AMSET without the carriers' screening of phonons (r2SCAN's bands fitted to HSE06's, with spin-orbit coupling) run on Tl2GeS3 (P-1) finished: relative contribution of polar optical phonons to hole scattering in the pure crystal at 600 K = 97 %, p-type power factor anisotropy at 600 K (AMSET, best-axis peak over worst-axis value at the same doping) = 7.2, maximum p-type power factor along the best axis at 600 K from AMSET = 9.4 μW/(cm K²), hole conductivity σp from AMSET (10¹⁹ holes/cm³, 600 K) = 4 S/cm, AMSET-calculated mobility at 600 K for a hole concentration of 10¹⁹ cm⁻³ = 3 cm2/V·s
r2SCAN+rVV10 run on BaInSb (Pnma), (101) surface finished: WF = 2.91 eV
vdW-DF3-opt2 run on B3 aluminum phosphide finished: calculated band gap = 1.58 eV [experiment: band gap 2.45 eV (300 K, indirect absorption edge)]
r²SCAN run on RbEr2Cu3S5 (Cmcm) finished: ΔHf = -1.46 eV per atom
r²SCAN run on Ga5Mg5Pd2 (C2/m) finished: magnetic moment per atom = 0.00 μB/atom
r²SCAN run on Ge4Sc5 (Pnma), no spin finished: ΔHf = -0.93 eV per atom
r2SCAN's bands fitted to HSE06's (with spin-orbit coupling) run on BaLaCuTe3 (Pnma) finished: band gap used in the calculation (HSE06 with spin-orbit coupling) = 1.17 eV
r²SCAN run on Gd6O12W (R-3) finished: κ-weighted median phonon MFP (r2SCAN, BTE, 300 K) = 46.7 nm, r2SCAN BTE 4ph share of heat-carrying phonon scattering at T = 300 K = 7.7 %
r2SCAN+U run on La2NiTiO6 (P21/c), (010) surface finished: ionization potential (IP) = 5.87 eV
AMSET without the carriers' screening of phonons (r2SCAN's bands fitted to HSE06's, with spin-orbit coupling) run on CsGaS2-mC16 (C2/c) finished: n-type carrier mobility at 600 K computed with AMSET = 12 cm2/V·s, peak n-type thermoelectric power factor S²σ at 600 K from AMSET = 3.2 μW/(cm K²), thermoelectric power from AMSET for 10¹⁹ electrons/cm³ at 600 K = -295 μV/K, peak dimensionless figure of merit for electron carriers at 600 K with an assumed phonon thermal conductivity κph = 0.15, second-best-axis μn at 600 K computed with AMSET = 12 cm2/V·s, polar optical phonon scattering rate of electrons in the pure crystal at 600 K = 386.6 per ps
r²SCAN run on ordered SrSe0.25S0.75 (C2/m) finished: mass density = 3.84 g/cm³, energy above the lowest-energy combination of other phases = 6 meV per atom, cohesive energy of the solid = 4.76 eV per atom
r2SCAN, of the electrons alone, at long wavelengths run on ordered Mg0.5Zn0.5S (Pna2_1) finished: birefringence = 0.023, index of refraction = 2.119
r2SCAN+rVV10 run on Sn3Te4 (R-3m) (remark: without scattering by electrons; metallic, and in good metals electrons carry most of the heat; the lattice part leaves out scattering by electrons, so may be too high) finished: phononic thermal conductivity κph parallel to the crystallographic a axis at 300 K from the BTE at the r2SCAN level = 2.18 W/mK, lattice thermal conductivity along the b axis at 300 K (BTE, r2SCAN) = 2.18 W/mK, lattice thermal conductivity along the c axis at 300 K (BTE, r2SCAN) = 0.51 W/mK, directionally averaged lattice thermal conductivity κl at 300 K for a monoisotopic composition (Peierls–Boltzmann equation, r2SCAN) = 1.64 W/mK, κ_lat along the highest-conductivity axis (T = 300 K, r2SCAN+rVV10) = 2.2 W/mK
r²SCAN run on DyRu2Si2 (I4/mmm) finished: λ⟨ω²⟩ (r2SCAN, with any SOC correction) = 209 meV², logarithmic average phonon frequency ω_log in r2SCAN, including any spin-orbit correction = 19.6 meV
GGA-PBEsol run on (2-1-13) SnV8 surface (R-3) finished: specific surface energy = 2.40 J/m^2
Meep, on r2SCAN run on B2GdIr3 (P6/mmm) finished: 193 nm extinction ratio as a wire-grid polarizer = 27.9 dB, wire-grid polarizer transmittance at 193 nm = 28 %
GGA-PBEsol run on BLaNNi (P4/nmm) finished: electron-phonon resistivity at 300 K = 23.2 micro-ohm cm
r²SCAN run on Ge2Na6S7 (C2/c) finished: magnetic moment per atom = 0.00 μB/atom
Boltzmann equation in r2SCAN run on CaMg2N2 (calcium magnesium nitride) (P-3m1) finished: proportion of κL due to wave-like phonon tunnelling at 300 K (Boltzmann equation, r2SCAN) = 2.06 %, lattice thermal conductivity anisotropy κ_max/κ_min at 300 K (r2SCAN) = 1.27, minimum over directions of the r2SCAN lattice thermal conductivity (LTC) at 300 K = 12.8 W/mK, average frequency-normalised phonon broadening at 300 K at the r2SCAN level = 1.6 %, orientation-averaged phonon thermal conductivity at 300 K from r²SCAN Boltzmann transport calculations = 15.14 W/mK
r²SCAN run on Co2SnV (Fm-3m) finished: highest magnetic moment on any atom = 1.20 μB, μ_0M_s = 0.66 T, modulus of the electron spin polarization P(EF) = 100 %, energy of the lowest non-ferromagnetic order relative to the ferromagnetic state = 82 meV per magnetic atom [experiment: saturation moment per atom 0.302 μB (L2_1 Heusler)]
r2SCAN, from the optical spectrum run on BeCu3 (P4/mmm) finished: intraband plasma frequency = 8.47 eV
r²SCAN run on OSZn2 (I-42d) finished: ΔHf = -1.24 eV per atom
r2SCAN+U run on BaNd2NiO5 (Immm) finished: ΔHf = -3.00 eV per atom
r²SCAN run on TmRu2Ge2 (I4/mmm) finished: mass density = 9.90 g/cm³, energy above the lowest-energy combination of other phases = -44 meV per atom, N(EF) = 0.43 per eV per atom